r²SCAN+rVV10 run on monoclinic V₂FeTeS₅ [Cm, no. 8] finished: mean distance from the V site to its 7 nearest neighbours = 2.445 Å
r2SCAN run on monoclinic SbIn₃S₆ [P2₁/m, no. 11] finished: hole mass (harmonic mean over directions) = 2.766 m_e
PET-OMat-S (machine-learned potential) run on orthorhombic CaRbCsH₄ [Cmcm, no. 63] finished: formation energy = -0.35 eV per atom
r2SCAN run on rhombohedral Ta₃HfO₆ [R3̄, no. 148] finished: density = 9.773 g/cm³, mean distance to the nearest neighbour = 2.046 Å, lattice constant a = 8.131 Å, lattice constant c = 14.55 Å, mean distance from the Ta site to its 5 nearest neighbours = 2.141 Å
EAM (force field) run on hcp Ta [P63/mmc] (remark: doubtful: it relaxed to a cell whose proportions differ from the given one's by over 8%) finished: volume = 17.7 Å³ per atom [measured: Ta (P-421m): volume 18.44 Å³/atom (295 K, diffraction)]
PBEsol run on Mg3GeO [Pm-3m] finished: volume = 14.9 Å³ per atom
LDA run on CoIr2Pd2 [I4/mmm] finished: calculated band gap = 0.00 eV
r2SCAN run on orthorhombic Hf₂PbSrO₆ [Pmma, no. 51], Pmma ordering, 67% unlike pairs (remark: doubtful: two programs disagree under PBEsol) finished: mean electron effective mass = 1.01 electron masses
r2SCAN run on rhombohedral NaCl [R3m, no. 160], ε_biax = -1.5% in the (112̄0) plane finished: strain normal to the (11-20) plane = 2.297 %
PBEsol run on orthorhombic ThSF₂ [Pmmn, no. 59] (remark: doubtful) finished: mean electron effective mass = 1.72 electron masses
PBEsol run on monoclinic ordered Ge₃Sn₀.₅Si₁.₅C₃ [Pm, no. 6] (remark: doubtful: the gap is so narrow that the bands may be inverted) finished: mean electron effective mass = 0.71 electron masses
HSE06 run on monoclinic Mo₄La₂O₁₅ [P2₁/c, no. 14], ε_biax = -0.5% in the (001) plane finished: calculated band gap = 4.68 eV
HSE06 run on monoclinic Bi₂ZnO₄ [C2/m, no. 12] finished: calculated band gap = 2.90 eV
r2SCAN run on rhombohedral CS₁₄ [R3̄m, no. 166], ε_biax = -1.5% in the (0001) plane finished: hole mass (harmonic mean over directions) = 3.069 m_e
r2SCAN run on SrCu4Sn2 [I4/mcm], +1.2% biaxial strain in the (001) plane finished: volume = 18.8 Å³ per atom
PBEsol run on orthorhombic Sn₃Mg₄S₇ [Imm2, no. 44], under an applied pressure of 1.5 GPa finished: volume = 20.0 Å³ per atom
PET-OMat-S+D3(BJ) (machine-learned potential) run on C8H12S4 [P-1], at 3 GPa finished: volume = 9.1 Å³ per atom
r2SCAN run on chalcopyrite TlCuTe₂, constrained to the CuInTe₂ lattice finished: mean distance to the nearest neighbour = 2.628 Å, mean distance from the Tl site to its 4 nearest neighbours = 2.877 Å
r2SCAN run on MgS [F-43m] finished: volume = 22.7 Å³ per atom [measured: MgS (Fm-3m): volume 17.61 Å³/atom (diffraction)]
revTPSS run on monoclinic NbSnSe₄ [C2/m, no. 12] (remark: doubtful: it includes the strain energy of another functional's geometry) finished: formation energy = -0.57 eV per atom
r2SCAN run on CsRbNiC2 [P-6m2] (remark: doubtful) finished: hole mass (harmonic mean over directions) = 0.726 m_e
LDA run on orthorhombic Pt₃Ta₂ [Immm, no. 71] finished: density of states within about 0.2 eV of the Fermi level = 0.536 states/eV per atom
r²SCAN+rVV10 run on tetragonal Mo₃Ti₅ [P4/mmm, no. 123] finished: density of states within about 0.4 eV of the Fermi level = 1.410 states/eV per atom
r2SCAN run on orthorhombic AgCoTa [Cmcm, no. 63], +1.6% [010] uniaxial strain, lateral dimensions fixed finished: mean distance to the nearest neighbour = 2.529 Å, shortest distance from Ag to its first shell of neighbours = 2.578 Å, longest distance from Ag to its first shell of neighbours = 3.394 Å